First-principles data

crystal  symmetry  system  expt.  method  result
calcite-type ZnCO3  -  -  bulk modulus = 124 GPa  PBEsol  B_0 131 GPa
In2GaAlSb4  P-42m  -  -  PBEsol  elastic tensor component C44 30.40 GPa; polycrystalline Poisson's ratio ν (Hill average) 0.282; hardness (Vickers, empirical estimate) 3.569 GPa; aggregate compressional wave velocity V_P 3.823 km s⁻¹; transverse elastic wave velocity in the polycrystal 2.106 km s⁻¹; θ_D from elastic constants 220.8 K
B1 CaS  -  at 4 GPa  CaS (Fm-3m) at ambient pressure: volume = 23.03 Å³/atom (diffraction)  SevenNet-l3i5 (machine-learned potential)  volume per atom 22 A^3/atom
delta-Al3Ni2  -  [0001] axis strained uniaxially by +2%  -  LDA (VWN)  density of states N(E) averaged over approximately E_F ± 0.2 eV 0.262 states/eV per atom
TaVN  P3m1  on the lattice of TaNbN  -  RPBE  density of states N(E) averaged over approximately E_F ± 0.2 eV 0.555 states/eV per atom; average Fermi velocity 3.986 10⁵ m/s
wurtzite ZnTe  P63mc  -  ZnTe (F-43m): shear modulus = 23.5 GPa, Young's modulus = 61.1 GPa  optB88-vdW  Hill-averaged shear modulus G_H 20.23 GPa; isotropic Young's modulus in the Voigt–Reuss–Hill (VRH) scheme 53.10 GPa; elastic tensor component C11 73.85 GPa; elastic tensor component C12 37.38 GPa; elastic tensor component C13 27.96 GPa
zinc-blende BeS  F-43m  at 12 GPa  -  PBEsol  volume per atom 13 A^3/atom
rock-salt ScS  Fm-3m  at 7.5 GPa  -  PET-OMAD-S (machine-learned potential)  aggregate compressional wave velocity V_P 7.550 km s⁻¹; transverse elastic wave velocity in the polycrystal 4.127 km s⁻¹; θ_D from elastic constants 544.0 K